At the DFT (PBE) level, LuCoGa$_5$ (P4/mmm, tetragonal) shows a lattice constant a of 4.197 Å, a lattice constant c of 6.752 Å, a density of 8.134 g/cm³, a mean distance to the nearest neighbour of 2.606 Å, a shortest distance from Co to its first shell of neighbours of 2.466 Å and a longest distance from Co to its first shell of neighbours of 2.466 Å. Measurements on it find a = 4.184, c = 6.718 Å (HoCoGa5-type tetragonal, single crystal).

At the DFT (PBEsol) level, HoAgSe$_2$ (I4$_1$/amd, tetragonal) shows a lattice constant a of 5.600 Å, a lattice constant c of 11.73 Å, a density of 7.774 g/cm³ and a mean distance to the nearest neighbour of 2.801 Å. Experiment gives HoAgSe2 (tetragonal, AgYbS2 type, I41md) a density of 7.42 g/cm³ (X-ray).

At the r2SCAN meta-GGA level, hexagonal rhenium diboride shows a lattice constant a of 2.906 Å, a lattice constant c of 7.476 Å, a density of 12.62 g/cm³ and a mean distance to the nearest neighbour of 1.958 Å. Measurements on ReB2 (P63/mmc) find a = 2.9, c = 7.478 Å (hexagonal, powder) and a density of 12.7 g/cm³.

At the DFT (PBEsol) level, Au2PdIn (P4/mmm) (-1% biaxial strain in the (001) plane) shows a lattice constant a of 4.032 Å, a lattice constant c of 4.178 Å, a density of 15.04 g/cm³, a mean distance to the nearest neighbour of 2.851 Å, a shortest distance from In to its first shell of neighbours of 2.851 Å and a longest distance from In to its first shell of neighbours of 2.903 Å.

At the r2SCAN meta-GGA level, K$_2$Sr$_8$Si$_3$S$_5$ (Fmm2, orthorhombic) (external pressure of 0.5 GPa) shows a lattice constant a of 12.15 Å, a lattice constant b of 15.88 Å, a lattice constant c of 11.02 Å, a density of 3.196 g/cm³, a mean distance to the nearest neighbour of 2.853 Å and a shortest distance from Sr to its first shell of neighbours of 2.751 Å.

According to DFT (PBEsol), orthorhombic barium titanium oxide (under biaxial strain of -1% in the (100) plane) has a lattice constant a of 3.987 Å, a lattice constant b of 5.627 Å, a lattice constant c of 5.650 Å, a density of 6.109 g/cm³, a mean distance to the nearest neighbour of 2.079 Å and a shortest distance from O to its first shell of neighbours of 1.879 Å. As measured, BaTiO3 (Amm2) has a = 3.981, b = 5.671, c = 5.69 Å (diffraction, on the paper's own axes). As measured, unstrained BaTiO3 (P4mm) has a density of 5.9 g/cm³.

At the r2SCAN meta-GGA level, NbO2 (I41/amd) (-1% biaxial strain in the (110) plane) shows a lattice constant a of 4.010 Å, a lattice constant c of 8.712 Å, a density of 5.924 g/cm³, a mean distance to the nearest neighbour of 2.005 Å, a shortest distance from Nb to its first shell of neighbours of 2.005 Å and a longest distance from Nb to its first shell of neighbours of 2.140 Å. As measured, unstrained NbO2 (I41/a) has a density of 5.9 g/cm³ (X-ray).

At the r2SCAN meta-GGA level, ordered IrPtGe$_{0.5}$Si$_{1.5}$ (Pm, monoclinic) (uniaxially strained by +1% along [100]) shows a lattice constant a of 5.536 Å, a lattice constant b of 3.574 Å, a lattice constant c of 6.094 Å, a density of 12.83 g/cm³, a mean distance to the nearest neighbour of 2.415 Å and a shortest distance from Ir to its first shell of neighbours of 2.392 Å.

According to DFT-LDA, ordered ZrNiGe$_{1.5}$Si$_{0.5}$ (Pm, monoclinic) has a lattice constant a of 5.338 Å, a lattice constant b of 3.850 Å, a lattice constant c of 5.831 Å, a density of 7.579 g/cm³, a mean distance to the nearest neighbour of 2.448 Å and a β of the conventional cell of 93.88 °.

According to DFT (PBEsol), α-quartz silicon dioxide (uniaxially strained by +1.5% along [0001]) has a lattice constant a of 4.951 Å, a lattice constant c of 5.535 Å, a density of 2.548 g/cm³, a mean distance to the nearest neighbour of 1.621 Å, a shortest distance from Si to its first shell of neighbours of 1.621 Å and a longest distance from Si to its first shell of neighbours of 1.625 Å. Experiment gives unstrained SiO2 (α-quartz, P3121) a = 4.914, c = 5.406 Å (300 K). Experiment gives unstrained SiO2 (β-quartz (low-temperature, trigonal), P3121) a density of 2.65 g/cm³ (298 K).

At the DFT (PBEsol) level, InAl2N3 (Cc) (-1.5% biaxial strain in the (001) plane) shows a lattice constant a of 9.592 Å, a lattice constant b of 5.554 Å, a lattice constant c of 6.123 Å, a density of 4.996 g/cm³, a mean distance to the nearest neighbour of 1.913 Å and a shortest distance from In to its first shell of neighbours of 2.117 Å.

At the DFT (PBEsol) level, CsAu$_3$NI (P3m1, trigonal) shows a lattice constant a of 5.674 Å, a lattice constant c of 6.724 Å, a density of 7.658 g/cm³ and a mean distance to the nearest neighbour of 2.407 Å.

According to PBE+U, BaSr$_3$V$_2$O$_9$ (P6$_3$/mmc, hexagonal) has a lattice constant a of 5.700 Å and a lattice constant c of 16.91 Å.

At the DFT (PBEsol) level, LiCuO (Cmme, orthorhombic) shows a lattice constant a of 5.489 Å, a lattice constant b of 5.988 Å, a lattice constant c of 4.432 Å, a density of 3.944 g/cm³, a mean distance to the nearest neighbour of 1.815 Å and a shortest distance from Cu to another atom of 1.817 Å.

At the PBE+D3(BJ) level, ordered In$_{0.25}$Ga$_{0.75}$Te$_{0.5}$Se$_{0.5}$ (P3m1, trigonal) (under biaxial strain of -1.5% in the (0001) plane) shows a lattice constant a of 3.933 Å, a lattice constant c of 16.51 Å, a density of 5.535 g/cm³, a mean distance to the nearest neighbour of 2.573 Å, a shortest distance from Ga to its first shell of neighbours of 2.453 Å and a longest distance from Ga to its first shell of neighbours of 2.642 Å.

At the DFT (PBEsol) level, TaMnB4 (P63mc) (no spin) shows a lattice constant a of 2.987 Å, a lattice constant c of 13.36 Å, a density of 8.982 g/cm³ and a mean distance to the nearest neighbour of 1.904 Å.

At the DFT (PBE) level, Ti2GaAl (Cmmm) (+0.75% uniaxial strain along [010]) shows a lattice constant a of 5.616 Å, a lattice constant b of 8.122 Å, a lattice constant c of 2.817 Å, a density of 4.974 g/cm³, a mean distance to the nearest neighbour of 2.808 Å and a shortest distance from Al to its first shell of neighbours of 2.808 Å.

At the DFT-LDA level, As1 Br1 Zn2 (R3m, #160) (under uniaxial strain of +2.25% in the [11-20] direction) shows a lattice constant a of 4.036 Å, a lattice constant c of 19.80 Å, a density of 5.011 g/cm³, a mean distance to the nearest neighbour of 2.390 Å, a shortest distance from Zn to its first shell of neighbours of 2.312 Å and a longest distance from Zn to its first shell of neighbours of 2.358 Å.

At the r2SCAN meta-GGA level, La$_5$YO$_9$ (Cm, monoclinic) shows a lattice constant a of 13.85 Å, a lattice constant b of 3.910 Å, a lattice constant c of 9.087 Å, a density of 6.429 g/cm³, a mean distance to the nearest neighbour of 2.367 Å and a β of the conventional cell of 103.3 °.

At the PBE+D3(BJ) level, SnPtS$_4$ (P2/m, monoclinic) (under biaxial strain of -1% in the (001) plane) shows a lattice constant a of 5.247 Å, a lattice constant b of 3.592 Å, a lattice constant c of 6.279 Å, a density of 6.204 g/cm³, a mean distance to the nearest neighbour of 2.425 Å and a shortest distance from S to its first shell of neighbours of 2.396 Å.

According to PBE+U, Gd$_5$Ru$_3$Al$_2$ (I2$_1$3, cubic) has a lattice constant a of 9.728 Å.

At the PBE+D3(BJ) level, ordered GaTe$_{0.5}$Se$_{0.25}$S$_{0.25}$ (P3m1, trigonal) (P3m1 ordering, 0% unlike pairs) shows a lattice constant a of 3.892 Å, a lattice constant c of 16.04 Å, a density of 5.091 g/cm³ and a mean distance to the nearest neighbour of 2.496 Å.

According to DFT (PBEsol), ordered Cs$_2$Hf$_{0.5}$Zr$_{0.5}$I$_6$ (R$\bar{3}$m, rhombohedral) (under biaxial strain of +2% in the (10$\bar{1}$0) plane) has a lattice constant a of 8.124 Å, a lattice constant c of 40.69 Å, a density of 4.901 g/cm³, a mean distance to the nearest neighbour of 3.110 Å, a shortest distance from I to its first shell of neighbours of 2.825 Å and a longest distance from I to its first shell of neighbours of 2.854 Å.

According to PBE+U, BaCo2Cr2O8 (R-3) has a lattice constant a of 4.891 Å and a lattice constant c of 24.08 Å.